Calculated properties

According to DFT-PBE, Al-site Pb (PbAl) in MgZnAl4O8 (I-4m2) (on 1 of 8 sublattice sites) has a theoretical widest gap near the Fermi level of 1.550 eV and a theoretical gap between filled and empty levels of 0.000 eV.
According to HSE03, a neutral Ta-site vacancy (VTa) in rhombohedral Ba2BiTaO6 (supercell of 40 atoms) has a theoretical widest gap near the Fermi level of 1.543 eV, a theoretical gap between filled and empty levels of 0.000 eV and a largest spin moment on one atom of 0.087 μB. Experimentally, Ba2BiTaO6 (R-3) has a band gap of 3.2 eV (film, 40 nm, optical absorption).
According to DFT (LDA), Ga-site Zn (ZnGa) (next to 4 S) in AgGaSeS (P-4) (on 1 of 8 sublattice sites) has a theoretical widest gap near the Fermi level of 0.701 eV and a theoretical gap between filled and empty levels of 0.000 eV. As measured, AgGaSeS (alloy, I-42d) has a band gap of 2.33 eV (nanostructure, UV-vis absorption edge extrapolation).
At the PBE+D3(BJ) level, a neutral W-on-Mo antisite defect (WMo) (next to 6 Se) in WMoS2Se2 (P3m1) (supercell of 36 atoms) shows a theoretical widest gap near the Fermi level of 0.733 eV and a theoretical gap between filled and empty levels of 0.733 eV. In the lab, WMoS2Se2 (alloy, P63/mmc) shows an optical gap of 1.74 eV (nanostructure, UV-Vis absorbance).
According to HSE06@PBE, a neutral S-site vacancy (VS) (site 3 of 6) in WMoS3Se (P3m1) (supercell of 36 atoms) (remark: doubtful) has a theoretical widest gap near the Fermi level of 0.633 eV.
At the DFT-HSE06 level, SrTiO3 (Pm) shows a theoretical widest gap near the Fermi level of 3.301 eV and a theoretical gap between filled and empty levels of 3.301 eV. Experimentally, SrTiO3 (Pm-3m) has a band gap of 3.2 eV (bulk).
At the PBE+U level, Cu-site Co (CoCu) in cuprite Cu2O (on 1 of 16 sublattice sites) (remark: doubtful) shows a theoretical widest gap near the Fermi level of 0.203 eV. In experiments on undoped Cu2O (cubic, Pn-3m), the band gap is 2.17 eV (298 K).
According to HSE06@PBE, neutral interstitial O (O_i) in α-Si3N4 (supercell of 28 atoms) has a theoretical widest gap near the Fermi level of 5.911 eV and a theoretical gap between filled and empty levels of 5.911 eV. As measured, undoped Si3N4 (P31c) has an optical gap of 5.6 eV (powder, diffuse reflectance edge).
At the HSE06@PBE level, Cd-site Zn (ZnCd) (site 1 of 6) in Cd6S5Se (Cm) (on 1 of 18 sublattice sites) shows a theoretical widest gap near the Fermi level of 2.013 eV and a theoretical gap between filled and empty levels of 2.013 eV.
According to WC, wurtzite MgTe (at a (0001) biaxial strain of -0.75%) has a theoretical widest gap near the Fermi level of 2.410 eV and a theoretical gap between filled and empty levels of 2.410 eV. Measurements on unstrained MgTe (β, wurtzite, P63mc) find a band gap of 3.49 eV (direct).
At the HSE06@PBE level, a neutral Cl vacancy in rock-salt NaCl (Fm-3m) (54-atom cell) shows a theoretical widest gap near the Fermi level of 4.692 eV, a theoretical gap between filled and empty levels of 0.878 eV, a net spin moment of the cell of 1 μB and a largest spin moment on one atom of 0.014 μB. As measured, undoped NaCl (Fm-3m) has a band gap of 8.97 eV.
According to DFT (LDA), a neutral Al-on-As antisite in GaAlAsSb (R3m) (28-atom cell) has a theoretical widest gap near the Fermi level of 0.474 eV and a theoretical gap between filled and empty levels of 0.000 eV.
At the DFT-PBEsol level, ordered Ga0.75Al0.25P (Pmm2) shows a theoretical widest gap near the Fermi level of 1.478 eV and a theoretical gap between filled and empty levels of 1.478 eV.
At the RPBE level, Si-site Ga (GaSi) (site 3 of 5) in ordered Ge0.5Si2.5N4 (Pm) (on 1 of 10 sublattice sites) shows a theoretical widest gap near the Fermi level of 3.964 eV and a theoretical gap between filled and empty levels of 0.000 eV.
According to DFT-PBEsol, YSc3InN5 (R3m) has a theoretical widest gap near the Fermi level of 0.452 eV and a theoretical gap between filled and empty levels of 0.452 eV.
At the DFT-PBEsol level, a neutral Pd-site vacancy (VPd) in Cs2PdCl4 (P4/mmm) (supercell of 28 atoms) (remark: doubtful: the moment doesn't fit the electron count, so bands are partly filled on this k-mesh) shows a theoretical widest gap near the Fermi level of 2.131 eV and a theoretical gap between filled and empty levels of 0.000 eV.
At the revPBE level, a neutral H interstitial in Ga3V3N8 (Pm) (28-atom cell) shows a theoretical widest gap near the Fermi level of 0.703 eV and a theoretical gap between filled and empty levels of 0.000 eV.
According to HSE03, a neutral Zn-on-Mg antisite defect (ZnMg) (site 4 of 4) in ordered Mg0.875Zn0.125O (Cmmm) (supercell of 64 atoms) has a theoretical widest gap near the Fermi level of 5.258 eV and a theoretical gap between filled and empty levels of 5.258 eV.
According to HSE06@PBE, MoSSe (P3m1) has a theoretical widest gap near the Fermi level of 0.864 eV and a theoretical gap between filled and empty levels of 0.864 eV. In experiments on MoSSe (P3m1), the band gap is 1.96 eV (film, 1 layer, 13 K, scanning tunnelling spectroscopy).
At the MS2 level, Pb-site Al (AlPb) in a sheet of PbO (dopant: Al, 25%) shows a theoretical widest gap near the Fermi level of 2.017 eV and a theoretical gap between filled and empty levels of 0.763 eV.
At the HSE06@PBE level, GeSi5 (P-3m1) shows a theoretical widest gap near the Fermi level of 1.132 eV and a theoretical gap between filled and empty levels of 1.132 eV.
At the DFT-HSE06 level, a neutral Te vacancy (site 1 of 2) in Cd6SSe3Te2 (P3m1) (36-atom cell) shows a theoretical widest gap near the Fermi level of 0.941 eV and a theoretical gap between filled and empty levels of 0.941 eV.
According to DFT-PBE, neutral interstitial Li (Li_i) in InGa2AlO6 (Cm) (supercell of 30 atoms) has a theoretical widest gap near the Fermi level of 2.093 eV and a theoretical gap between filled and empty levels of 0.000 eV.
At the DFT (LDA) level, Zn-site In (InZn) (site 1 of 2) in Mg2ZnO3 (P3m1) (on 1 of 6 sublattice sites) shows a theoretical widest gap near the Fermi level of 1.247 eV and a theoretical gap between filled and empty levels of 0.000 eV.
According to DFT-HSE06, a neutral Ag-on-Tc antisite defect (AgTc) in AgTcO4 (I4_1/a) (supercell of 24 atoms) has a theoretical widest gap near the Fermi level of 0.363 eV and a theoretical gap between filled and empty levels of 0.000 eV.
At the HSE06@PBE level, a neutral Hf-site vacancy (VHf) in SmSI-type HfNCl (biaxial ε∥ = +1.6%, (0001) plane in the ordered lattice's basis, cell size 24 atoms) shows a theoretical widest gap near the Fermi level of 2.354 eV, a theoretical gap between filled and empty levels of 1.148 eV, a net spin moment of the cell of 2 μB and a largest spin moment on one atom of 0.187 μB. In experiments on undoped HfNCl (β, R-3m), the band gap is 3.5 eV (indirect, approximate).
At the DFT-PBE level, a neutral O-site vacancy (VO) (site 2 of 2) in ordered Ge0.5Si0.5O2 (C222_1) (supercell of 24 atoms) shows a theoretical widest gap near the Fermi level of 4.406 eV and a theoretical gap between filled and empty levels of 4.406 eV.
At the PBE0 level, a neutral Sn-on-Si antisite (site 1 of 2) in SnGe9Si2 (P3m1) (36-atom cell) shows a theoretical widest gap near the Fermi level of 0.405 eV and a theoretical gap between filled and empty levels of 0.405 eV.
At the PBE+D3(BJ) level, beta-SiC shows a theoretical widest gap near the Fermi level of 1.553 eV and a theoretical gap between filled and empty levels of 1.553 eV. Measurements on SiC (F-43m) find a band gap of 2.36 eV (3C, 300 K).
According to DFT-PBE, Al-site Zn (ZnAl) in InAlO3 (R3c) (on 1 of 8 sublattice sites) has a theoretical widest gap near the Fermi level of 2.331 eV and a theoretical gap between filled and empty levels of 0.000 eV.
According to DFT (LDA), O-site N (NO) (3-fold site) in ordered In0.5Al1.5O3 (R3) (dopant: N, 16.7%) has a theoretical widest gap near the Fermi level of 1.990 eV and a theoretical gap between filled and empty levels of 0.218 eV.
At the DFT-PBE level, 2-MnP4 (P-1) shows a theoretical widest gap near the Fermi level of 0.418 eV and a theoretical gap between filled and empty levels of 0.418 eV. Measurements on MnP4 (monoclinic 8-layer (8L), C2/c) find a band gap of 0.28 eV (single crystal, thermal gap, twice the resistivity activation energy, resistivity vs temperature).